Ge2As2Te5 (P-3m1)
functional: r²SCAN+D4
G-modulus: 27 GPa
Young's modulus: 66 GPa

monoclinic VSbF$_8$ (#4)
functional: r²SCAN+rVV10
E$_f$: -2.81 eV per atom

orthorhombic TiRu$_3$B$_2$ (#62)
functional: r²SCAN
calculated density: 9.18 g/cm3
decomposition energy ΔE$_d$ (compound minus competing phases): 48 meV/atom
cohesive energy E$_c$: 6.50 eV per atom
Fermi-level density of states: 0.58 per eV per atom

monoclinic CsYSn4S10 (Cm, #8)
functional: r²SCAN+rVV10
net spin moment: 0.00 Bohr magnetons per atom

monoclinic Nd$_2$TiVO$_6$ (#14)
functional: HSE06
remark: 4f moments left out
net spin moment: 0.00 Bohr magnetons per atom

tetragonal Pd$_5$TlGe (#123)
functional: r²SCAN
net spin moment: 0.00 Bohr magnetons per atom

Cu2TiAl (Fm-3m)
functional: r²SCAN
average volume per atom: 13.4 Å³ per atom
observed: volume 13.66 Å³/atom (diffraction)

alpha-lithium aluminium hydride
functional: r²SCAN
average volume per atom: 11.2 Å³ per atom
observed: volume 11.47 Å³/atom (diffraction)

orthorhombic RhPdSn(013) slab (#62)
functional: r²SCAN
work function: 4.74 eV

orthorhombic Mg$_2$ZnSeS$_2$ (#36)
functional: r²SCAN
calculated density: 3.13 g/cm3
decomposition energy ΔE$_d$ (compound minus competing phases): 36 meV/atom
cohesive energy E$_c$: 3.59 eV per atom

V2CrC2 (I4/mmm), u: 6.0, j: 0.45, double counting: fixed, bands: pbesol, kelvin: 600
functional: PBEsol+DMFT at 600 K with U = 6 eV, J = 0.45 eV and a fixed double counting, paramagnetic
DMFT-calculated electronic gap of the paramagnet: 0.0 eV
m*/m$_{band}$ (DMFT): 1.50
electronic specific heat coefficient γ per formula unit from dynamical mean-field theory: 13.1 mJ/(mol K²)
largest screened local moment along one axis from paramagnetic DMFT: 0.73 μ_B
largest DMFT instantaneous on-site magnetic moment (z component): 2.08 μ_B

tetragonal MgCrAs (#129)
functional: r²SCAN+rVV10
calculated density: 4.80 g/cm3
decomposition energy ΔE$_d$ (compound minus competing phases): 61 meV/atom
cohesive energy E$_c$: 3.34 eV per atom
Fermi-level density of states: 0.03 per eV per atom

rhombohedral PbMgO$_3$ (#161)
functional: HSE06
theoretical energy band gap: 2.07 eV

triclinic CaSiAs$_2$S$_6$ (#1)
functional: r²SCAN
theoretical energy band gap: 2.13 eV

Hf2Ta2B2C3 (P-3m1)
functional: the RPA on the rivals' mixture (on r²SCAN's orbitals)
energy above the mixture of competing phases (RPA): 20 meV/atom

orthorhombic NaCdBi(201) slab (#62)
functional: r²SCAN+rVV10
work function: 3.50 eV

monoclinic Co$_2$As$_2$O$_7$ (cobalt pyroarsenate) (#5)
functional: r²SCAN+U
largest local moment: 2.64 μ_B
saturation magnetization: 0.00 T
E(lowest non-FM order) − E(FM): -10 meV per magnetic atom

triclinic NbVF$_6$ (#2)
functional: r²SCAN+U
bulk modulus K: 15 GPa

Li2FeN2 (Ibam), (010) surface
functional: PBEsol
surface energy γ: 0.73 J m-2

rhombohedral MnV$_4$O$_5$ (#166)
functional: r²SCAN+U
E$_f$: -2.09 eV per atom

trigonal ordered Sn$_{0.25}$Ge$_{0.25}$Si$_{0.5}$ (#147)
functional: r²SCAN
E$_f$: 0.07 eV per atom

monoclinic HfInPo (#11)
functional: r²SCAN+rVV10
net spin moment: 0.00 Bohr magnetons per atom

orthorhombic BiIr2O7 (Imm2, #44)
functional: r²SCAN+rVV10
remark: the magnetic order is undecided
largest local moment: 0.14 μ_B
saturation magnetization: 0.05 T
magnitude of the spin polarisation P at the Fermi energy: 36 %
E(lowest non-FM order) − E(FM): 1 meV per magnetic atom

Pu5AgHg2 (Cmmm)
functional: r²SCAN
E$_f$: -0.23 eV per atom

Hf2MoO7 (P-1)
functional: r²SCAN+rVV10
average volume per atom: 11.9 Å³ per atom

NaLaAlMoO6 (P4/nmm)
functional: HSE06
largest local moment: 0.44 μ_B
saturation magnetization: 0.00 T
E(lowest non-FM order) − E(FM): -20 meV per magnetic atom

trigonal Cu$_3$ZnTe$_4$(01$\bar{1}$3) slab (#156)
functional: r²SCAN+rVV10
surface energy γ: 0.45 J m-2

BiCu2O2(PO4) (Pnma)
functional: r²SCAN+rVV10
calculated density: 6.53 g/cm3
decomposition energy ΔE$_d$ (compound minus competing phases): 33 meV/atom
cohesive energy E$_c$: 4.72 eV per atom

monoclinic GaTiO$_3$ (#12)
functional: r²SCAN+U
calculated density: 3.89 g/cm3
decomposition energy ΔE$_d$ (compound minus competing phases): 51 meV/atom

Cu5FeSc6O13 (P-6m2)
functional: r²SCAN+U
theoretical energy band gap: 1.47 eV

monoclinic ScAlSiO$_5$ (#14)
functional: r²SCAN
theoretical minimum vertical gap between the valence and conduction bands: 4.57 eV

orthorhombic NbCoPd$_7$ (#44)
functional: r²SCAN
G-modulus: 69 GPa
Young's modulus: 186 GPa